{"compound": "V3Ga2", "space_group": "P4/mbm", "system": "(100) surface, 6.5 Å film", "method": "r²SCAN", "E_surf [J m-2]": 2.59}
{"compound": "TiVCoAl", "space_group": "F-43m, no. 216", "system": "(110) face, slab thickness = 6.3 Å", "method": "r2SCAN+rVV10", "remark": "doubtful", "work function φ [eV]": 4.46}
{"compound": "iron trigallide (FeGa3)", "space_group": "P42/mnm, no. 136", "system": "Fe-site Nb, 1 of 8 replaced", "method": "r²SCAN", "remark": "doubtful", "length of lattice vector a [Å]": 6.243, "c-axis lattice parameter [Å]": 6.708, "average distance from the dopant site to its 9 nearest neighbors [Å]": 2.566, "volume change per atom [%]": 5.196}
{"compound": "InGaSe2", "space_group": "Pmma, no. 51", "method": "r2SCAN+D3(BJ)", "calculated largest Eg near the Fermi energy [eV]": 1.093, "calculated energy separation between the highest filled and lowest empty states [eV]": 1.093}
{"compound": "Cd2Zn4SeTe5", "space_group": "P1, no. 1", "system": "Zn-site B (site 1 of 4), 1 of 8 replaced", "method": "r²SCAN", "substitution energy E_sub [eV]": 3.64}
{"compound": "Zr4TaC4", "space_group": "I4/m, no. 87", "system": "(100) face, slab thickness = 10.9 Å", "method": "GGA-PBEsol", "calculated E_gap [eV]": 0.00}
{"compound": "FrLiPo", "space_group": "P4/nmm, no. 129", "method": "HSE06", "calculated E_gap [eV]": 1.83}
{"compound": "3R-copper indium oxide", "observed": "volume = 13.60 Å³/atom (diffraction)", "method": "optPBE-vdW", "V/N [Å³/atom]": 14.4}
{"compound": "V4MoCr3", "space_group": "Pmmm, no. 47", "system": "neutral vacant Cr site (14-fold site), 32-atom cell, chemical potentials of the pure elements", "method": "GGA-PBEsol", "formation energy [eV]": 3.15}
{"compound": "Ba3SrAu2O", "space_group": "Immm, no. 71", "method": "r²SCAN", "V/N [Å³/atom]": 32.1}
{"compound": "Zr4ZnIn", "space_group": "C2/m, no. 12", "method": "r²SCAN", "V/N [Å³/atom]": 21.4}
{"compound": "TaMo3S4Te4", "space_group": "Pm, no. 6", "system": "neutral Mo-on-Te antisite defect (site 2 of 4), calculated in a cell of 24 atoms", "method": "r2SCAN+rVV10", "DOS within ~0.4 eV of EF [states/eV per atom]": 0.159}